Simulation summary

Formula; Symmetry; Case; Theory; Remark; Result; lab value
SrSeF6; C2/m; -; SG4; doubtful; mean electron mass 1.34 m_e; -
CaF2-type nickel disilicide; -; ε_biax = +2.25% in the (110) plane; DFT (PBEsol); -; volume 13.4 Å³/atom; unstrained NiSi2 (Fm-3m): volume = 13.17 Å³/atom (diffraction)
BaSiO₃ (barium metasilicate); P2₁2₁2₁; -; SevenNet-0+D3(BJ) (machine-learned potential); -; energy of formation -3.10 eV/atom; formation enthalpy = -1618 kJ/mol, or -3.3539 eV/atom (298 K)
Ba3Ca; Fm-3m; -; rMS-RPBEl; -; volume 61.7 Å³/atom; -
platinum bismuth telluride (PtBiTe); Pmn2₁; +1.6% uniaxial strain parallel to [001]; DFT (PBEsol); -; computed band gap 0.00 eV; unstrained PtBiTe (pyrite type): band gap = 0 eV (a metal, no gap)
magnesium zinc tin oxide (Mg₃Zn₃SnO₈); C2/m; in the Mg₃Zn₃GeO₈ lattice; hybrid DFT (HSE06); -; computed smallest direct gap 3.837 eV; -
Sc-Hf-Mo compound ScHfMo₄; F4̄3m; at p = 2.5 GPa; DFT (r2SCAN); -; "lattice constant a 7.522 Å; density 9.476 g/cm³; mean distance to the nearest neighbour 2.810 Å; shortest distance from Sc to its first shell of neighbours 3.118 Å; longest distance from Sc to its first shell of neighbours 3.257 Å; change in volume -1.296 %"; -
In₄BAs₃Sb₂; Cm; -; HSEsol; -; computed band gap 0.36 eV; -
Mg₂SiO₄ (magnesium orthosilicate); P3̄m1; +1.2% uniaxial strain parallel to [11̄00]; SevenNet-l3i5 (machine-learned potential); -; volume 10.9 Å³/atom; unstrained Mg2SiO4 (Pnma): volume = 10.33 Å³/atom (298 K, diffraction)
niobium tungsten ruthenium silicide (NbWRu₆Si₄); I4/mmm; -; optB86b-vdW; -; volume 13.4 Å³/atom; -
potassium sodium antimonide (K₂NaSb); F4̄3m; -; DFT (PBEsol); doubtful; "mean electronic relative permittivity 8.077; long-wavelength refractive index (mean over directions) 2.842"; -
LaLuCu₂O₂Te₂; P4mm; -; hybrid DFT (HSE06); -; energy of formation -1.99 eV/atom; -